When Co₂YP₂ (I4/mmm, tetragonal) (-2.4% biaxial strain in the (100) plane) is calculated with OFR2, the cell volume per atom is 13.1 Å³/atom. We ran HSE06 on PdAuAgIn (I-4m2) (-3.6% biaxial strain in the (100) plane) and found that its cell volume per atom is 17.1 Å³/atom. We ran HSE06 on IrTi₅ (Cmmm, orthorhombic) and found that its cell volume per atom is 15.9 Å³/atom. When Na2Pd3O4 (Immm) (+1% uniaxial strain along [001]) is calculated with optPBE-vdW, the cell volume per atom is 12.8 Å³/atom. When PtSrTeO₆ (P312, trigonal) (-1.5% biaxial strain in the (0001) plane) is calculated with MACE-MPA-0 (machine-learned potential), the cell volume per atom is 14.6 Å³/atom. When NaSrHgBi (F-43m) is calculated with PBEsol, the cell volume per atom is 29.5 Å³/atom. We ran TM on ZrGe (P6₃/mmc, hexagonal) and found that its cell volume per atom is 19.8 Å³/atom. When RhZnInO₄ (Imma, orthorhombic) is calculated with PBEsol, the cell volume per atom is 11.8 Å³/atom. We ran HSE06 on Ga4AlAs3N2 (C2) and found that its cell volume per atom is 17.2 Å³/atom. We ran rev-vdW-DF2 on ZnSiN₂ (R3m, rhombohedral) (-1.5% biaxial strain in the (10-10) plane) and found that its cell volume per atom is 10.4 Å³/atom. We ran LDA on KNaSe (R-3m, rhombohedral) and found that its cell volume per atom is 31.3 Å³/atom. Measurements on KNaSe (Pnma) find a volume of 28.00 Å³/atom (diffraction). We ran HSE06 on AlAg₂La₂ (Immm, orthorhombic) and found that its cell volume per atom is 25.9 Å³/atom. We ran r2SCAN+rVV10 on Bi₂PbO₄ (R-3m, rhombohedral) and found that its cell volume per atom is 19.3 Å³/atom. We ran PET-MAD-S 1.6 (machine-learned potential) on MgAg2SiSe4 (I-42m) and found that its cell volume per atom is 25.1 Å³/atom. We ran PBEsol on V5Pb (Cmmm) and found that its cell volume per atom is 14.5 Å³/atom. When InAuRhY (Pmmm, orthorhombic) is calculated with optB88-vdW, the cell volume per atom is 20.1 Å³/atom. When TiNb₂Zr₃N₆ (P3m1, trigonal) is calculated with r2SCAN, the cell volume per atom is 11.2 Å³/atom. When Ba₂NF (R-3m, rhombohedral) (+2.4% biaxial strain in the (0001) plane) is calculated with PET-MAD-S 1.6 (machine-learned potential), the cell volume per atom is 23.9 Å³/atom. We ran PBEsol on Bi₂Mn₂Ba (P-3m1, trigonal) (remark: not the ground state) and found that its cell volume per atom is 30.5 Å³/atom. We ran HSE06 on AgAuZr₆ (Pm-3, cubic) and found that its cell volume per atom is 21.1 Å³/atom. We ran PET-OMat-S (machine-learned potential) on fcc Cu (-1% uniaxial strain along [110]) and found that its cell volume per atom is 11.7 Å³/atom. In the lab, unstrained Cu (Fm-3m) shows a volume of 11.81 Å³/atom (diffraction). When LaAgO₂ (P6₃/mmc, hexagonal) is calculated with r2SCAN+D4, the cell volume per atom is 15.8 Å³/atom. We ran LDA on SrBa (Fd-3m, cubic) and found that its cell volume per atom is 50.6 Å³/atom. We ran SevenNet-0 (machine-learned potential) on Mo₆V₄TiZr (C2/m, monoclinic) and found that its cell volume per atom is 15.5 Å³/atom. We ran PBEsol on TaLi₃SSe₃ (R3m, rhombohedral) and found that its cell volume per atom is 29.2 Å³/atom. When MoSe₃ (Imma, orthorhombic) is calculated with PET-MAD-S 1.6 (machine-learned potential), the cell volume per atom is 23.1 Å³/atom. We ran r2SCAN on W₂NiCoP₄ (P-3m1, trigonal) and found that its cell volume per atom is 13.2 Å³/atom. When GaNb (Cmcm, orthorhombic) is calculated with HSEsol, the cell volume per atom is 16.0 Å³/atom. We ran LDA on TiBaLi₂O₄ (I-42m, tetragonal) and found that its cell volume per atom is 12.5 Å³/atom. We ran GFN1-xTB (tight binding) on AlNb₈ (Fmmm, orthorhombic) and found that its cell volume per atom is 17.5 Å³/atom. We ran r2SCAN+rVV10 on MnGaGe (P4/nmm) (-1.2% biaxial strain in the (100) plane) and found that its cell volume per atom is 15.2 Å³/atom. When Ge₃TaC (Pm-3m, cubic) is calculated with PET-MAD-S 1.6 (machine-learned potential), the cell volume per atom is 15.2 Å³/atom.